Formula, System, measured, Theory, Theoretical bandgap energy [eV]
paraelectric lithium tantalate, pressurized to 12 GPa, LiTaO3 (R3c) at ambient pressure: band gap = 4.5 eV (UV absorption edge), PBE, 3.41